According to r2SCAN-L, AgCuAsO4 in I-4 (+1.5% shear strain between [100] and [001]) has a calculated bandgap energy of 0.25 eV.
At the HLE17 level, As4Se7 in P-1, No. 2 shows a calculated bandgap energy of 0.00 eV.
According to PBEsol, ceria (cerium dioxide) ((111) plane strained biaxially by +0.5%) has an average volume per atom of 13.2 Å³ per atom. Measurements on unstrained CeO2 (Fm-3m) find a volume of 13.19 Å³/atom (295 K, diffraction).
According to HSE06, K2TiO3 (potassium metatitanate) in Imm2, No. 44 has a calculated smallest valence-to-conduction band gap at the same k-point of 4.999 eV.
At the CAM-B3LYP level, IrLiS2 in R-3m, No. 166 shows a calculated smallest valence-to-conduction band gap at the same k-point of 5.127 eV.
At the HSE06 level, Pt4Ir in I4/m, No. 87 shows an average volume per atom of 14.9 Å³ per atom.
According to r2SCAN, Ti4AlC2Se in P-6m2 has an intrinsic resistivity at 300 K of 17.5 μΩ cm.
At the HSE06 level, GaPd2La in R-3m, No. 166 shows an elastic Debye temperature θD of 231.1 K.
At the vdW-DF3-opt2 level, TaMo5 in Cmmm shows a D(E) averaged from about 0.2 eV below to about 0.2 eV above EF of 0.530 states/eV per atom.
According to HISS+SOC, AuMgSrSi2 in I-4m2, No. 119 has an average volume per atom of 20.2 Å³ per atom.
At the HSE06 level, Sc3YC2Te2 in P3m1, No. 156 (remark: doubtful: it includes the strain energy of another functional's geometry) shows an E_form of -1.03 eV/atom.
At the PET-MAD-S 1.6 (machine-learned potential) level, Al2PtRu in P4/mmm, No. 123 shows an incompressibility of 194 GPa.
According to HSE06, RhSn2 in I4/mcm (+2% biaxial strain in the (001) plane) has a calculated bandgap energy of 0.00 eV. Experiment gives unstrained RhSn2 (C16, I4/mcm) a band gap of 0 eV (a metal, no gap).
According to vdW-DF2, BiCdSrF in P4/nmm, No. 129 (+2% [110] uniaxial strain, lateral dimensions fixed) has a calculated bandgap energy of 0.24 eV.
According to PET-MAD-S 1.6 (machine-learned potential), SnPb5S5Se in P3m1, No. 156 ((0001) plane strained biaxially by +2.4%) has a min. optical phonon freq. at Γ (imag. as negative) of -25.92 cm^-1.
At the MACE-MPA-0 (machine-learned potential) level, Zn6Au2CuNb3 in Cmmm, No. 65 shows an E_form of -0.14 eV/atom.
At the PBEsol level, AgCuFr2S3O in Cm, No. 8 shows an incompressibility of 17 GPa.
According to r2SCAN, TaNb3B3C in Cm has a D(E) averaged from about 0.4 eV below to about 0.4 eV above EF of 0.311 states/eV per atom and a largest normal-mode wavenumber at the simulation cell's Brillouin-zone center of 635.1 cm^-1.
At the PBEsol level, ScKSe2 in R-3m, No. 166 (same cell size and shape as KScS2) shows a calculated bandgap energy of 0.91 eV.
At the LAK level, Ni5SiAs in P4/mmm, No. 123 shows a D(E) averaged from about 0.2 eV below to about 0.2 eV above EF of 0.592 states/eV per atom.
According to PBEsol, BiAgOTe in P4/nmm, No. 129 (applied [001]–[110] shear of +2.25%) has a min. optical phonon freq. at Γ (imag. as negative) of 41.39 cm^-1.
At the PBEsol level, SrSWO6 in P3, No. 143 shows an εs of 14.7.
According to HSE06, CuGa3P2Se2 in P-4m2 has a calculated smallest valence-to-conduction band gap at the same k-point of 1.588 eV and a hole effective mass mh* harmonically averaged over directions of 0.319 mₑ.
At the HISS level, RhNiCu in P4mm shows a magnetic moment per atom of 0.74 μ_B/atom.